Simulation summary

According to r2SCAN, MoNb in P4/nmm, #129 has a mean atomic volume of 16.7 Å3/atom. At the r2SCAN level, the (010) surface of TiAl5 in C2/m (12.8 Å film) shows a WF of 3.98 eV. According to SevenNet-0+D3(BJ) (machine-learned potential), the point defect Pd_{Ge} in half-Heusler GePtTi in F-43m, #216 (1 in every 8 substituted) has a substitutional energy of 1.10 eV. According to PET-OMAD-S (machine-learned potential), a neutral Sc interstitial in Sc5GeSe5 in P-1 (33-atom cell, from the pure elements) has a formation energy E_f of -2.06 eV. At the LDA level, the point defect Br_{Se} (site 1 of 4) in GaIn7S4Se4 in P1, #1 (1 in every 8 substituted) (remark: doubtful: the moment doesn't fit the electron count, so bands are partly filled on this k-mesh) shows a cell spin magnetic moment of 0.556 Bohr magnetons and a maximum atom-resolved spin moment of 0.036 Bohr magnetons. According to HISS, H substituting for N (site 1 of 7) in Zr3Ti3NbN7 in Cm (1 in 21) has a mean density of states in a window of roughly ±0.4 eV centred on EF of 0.302 states/eV per atom. According to WC, the (11-20) BrHOSr surface in P63mc, #186 (10.4 Å thick layer) has a calculated smallest direct gap of 4.224 eV. According to mBEEF, Pd substituting for Ru (site 3 of 7) in Ru7Ir5 in P3m1 (3.57% Pd) has a mean density of states in a window of roughly ±0.4 eV centred on EF of 0.882 states/eV per atom. At the HSE06 level, the point defect P_{S} (site 2 of 3) in GaInS3 in P61, #169 (1 in every 18 substituted) shows a calculated largest Eg near the Fermi energy of 1.605 eV, a calculated electronic gap between occupied and empty levels of 1.605 eV, a cell spin magnetic moment of 1 Bohr magnetons and a maximum atom-resolved spin moment of 0.440 Bohr magnetons. In the lab, undoped GaInS3 (P61) shows a band gap of 2.73 eV (imaging spectroscopic ellipsometry). According to rVV10, LaNiP in P63/mmc, #194 has a mean density of states in a window of roughly ±0.4 eV centred on EF of 0.591 states/eV per atom. At the r2SCAN level, a neutral K interstitial in CsKSeF6 in P312 (27-atom cell) shows a cell spin magnetic moment of 1 Bohr magnetons and a maximum atom-resolved spin moment of 0.184 Bohr magnetons. At the r²SCAN+D3(BJ) level, CaCu2O4Sb2Se2 in C2/m, #12 shows a unit-cell parameter a of 5.271 Å, a unit-cell edge length b of 5.271 Å and a c of 13.04 Å. According to SG4, YScZnIn in F-43m has a mean density of states in a window of roughly ±0.4 eV centred on EF of 0.715 states/eV per atom. According to GAM, a neutral B vacancy (4-fold site) in IrB3 in P-6m2 (72-atom cell) has a mean density of states in a window of roughly ±0.4 eV centred on EF of 0.445 states/eV per atom. At the HSE06 level, the (110) Ru2SiW surface in P4/mmm, #123 (8.1 Å thick layer) shows a calculated band gap of 0.00 eV. At the TASK level, the neutral point defect Ag_{i} in Ag9In2Zn in P4/mmm, #123 (24-atom supercell) shows a mean density of states in a window of roughly ±0.4 eV centred on EF of 0.252 states/eV per atom.